{"formula": "Li2Ba2SbAs", "sg": "P-6m2", "xc": "PBEsol", "hole effective mass (harmonic mean over directions) [m_0]": 0.192, "Voigt–Reuss–Hill shear modulus [GPa]": 26.34, "E_VRH [GPa]": 63.38, "C11 [GPa]": 75.80, "C12 [GPa]": 16.45}
{"formula": "Sc2AuCuGe2", "sg": "P3m1", "xc": "PBEsol", "remark": "doubtful", "basal-plane ρe-ph at 300 K [uOhm cm]": 34.83, "phonon resistivity ρph parallel to c at T = 300 K [uOhm cm]": 98.92, "dimensionless electron–phonon coupling λel-ph": 0.097, "mean free path of electrons at 300 K [nm]": 25.19}
{"formula": "In2B3P4As", "sg": "R3m", "xc": "LDA", "formation energy [eV per atom]": -0.08}
{"formula": "LuScB2O6", "sg": "R-3", "xc": "r²SCAN", "transverse wave speed cT in a polycrystalline solid [km s⁻¹]": 3.833, "Debye temperature derived from elastic moduli [K]": 578.6}
{"formula": "AuAlF6", "sg": "R-3", "xc": "HSE06", "remark": "doubtful: the result may have an error that comes from the set-up or the analysis; without LO-TO splitting", "highest Γ-point phonon frequency [1/cm]": 638}
{"formula": "K2AcLuSe4", "sg": "P2/m", "xc": "HSE06+BSE", "index of refraction at 589 nm (excitons included)": 2.589}
{"formula": "cubic ZrAl3", "experimental value": "ZrAl3 (I4/mmm): volume 17.34 Å³/atom (diffraction)", "xc": "WC", "mean atomic volume [Å^3/atom]": 16.9}
{"formula": "WCo2Cu", "sg": "I4/mmm", "xc": "r²SCAN+rVV10", "mean atomic volume [Å^3/atom]": 11.6}
{"formula": "Mo2CSi", "sg": "Imm2", "xc": "PBEsol", "Voigt–Reuss–Hill shear modulus [GPa]": 134.2, "E_VRH [GPa]": 348.9, "Poisson's ratio from the Hill-averaged bulk and shear moduli": 0.300, "speed of sound (longitudinal, polycrystalline) [km s⁻¹]": 7.582, "transverse wave speed cT in a polycrystalline solid [km s⁻¹]": 4.051, "Debye temperature derived from elastic moduli [K]": 592.1}
{"formula": "Li6BiSb", "sg": "P4/mmm", "case": "1 + 1 superlattice", "xc": "PET-MAD-S 1.6 (machine-learned potential)", "B0 [GPa]": 30}
{"formula": "Cs2LiAlF6", "sg": "P-3m1", "xc": "PET-MAD-S 1.6 (machine-learned potential)", "formation energy [eV per atom]": -3.48}
{"formula": "BaBeSnO4", "sg": "Cm", "xc": "HSE06", "calculated direct band gap [eV]": 4.556}
{"formula": "SrZnNiSi2N", "sg": "F222", "xc": "vdW-DF3-opt1", "near-Fermi-level density of states (DOS, window half-width ≈ 0.4 eV) [states/eV per atom]": 0.330, "E_mix (ref. SrNi2Si2N and SrZn2Si2N, both I4/mmm) [meV atom⁻¹]": 18.72}
{"formula": "BaSr3S4", "sg": "Cmmm", "xc": "HSE06", "remark": "doubtful", "conduction-band effective mass [m_0]": 0.42}
{"formula": "InAlGe2", "sg": "P4/mmm", "xc": "BEEF-vdW", "formation energy [eV per atom]": 0.19}
{"formula": "SnPb5Si2", "sg": "Amm2", "xc": "PBEsol", "near-Fermi-level density of states (DOS, window half-width ≈ 0.2 eV) [states/eV per atom]": 0.230}
{"formula": "rhombohedral LaAlO3", "sg": "R-3c", "case": "+2.4% uniaxial strain along [1-100], other dimensions held", "experimental value": "unstrained LaAlO3 (R-3c): band gap 5.6 eV (single crystal, optical measurement)", "xc": "r²SCAN50+SOC", "calculated E_gap [eV]": 8.38}
{"formula": "ordered ZnSn0.5Ge0.5P2", "sg": "I-4", "xc": "PBEsol", "formation energy [eV per atom]": -0.20}
{"formula": "ScAlTa2O8", "sg": "P2/m", "xc": "RS-DDH", "calculated direct band gap [eV]": 4.328}
{"formula": "BaSrH3I", "sg": "C2/m", "xc": "PET-OMat-S (machine-learned potential)", "mean atomic volume [Å^3/atom]": 22.1}
{"formula": "HfSnTe4", "sg": "P3m1", "xc": "LDA", "near-Fermi-level density of states (DOS, window half-width ≈ 0.2 eV) [states/eV per atom]": 0.388}
{"formula": "ZrCl3Br", "sg": "Pmn21", "case": "on the lattice of SnCl3Br", "xc": "rVV10", "lowest Γ-point phonon frequency excluding acoustic modes (imaginary reported as negative) [1/cm]": 38.70}
{"formula": "SrAg2Te2", "sg": "P-3m1", "xc": "WC", "formation energy [eV per atom]": -0.65}
{"formula": "Ba4Te3O", "sg": "Pm-3m", "xc": "r²SCAN", "conduction-band effective mass [m_0]": 0.39}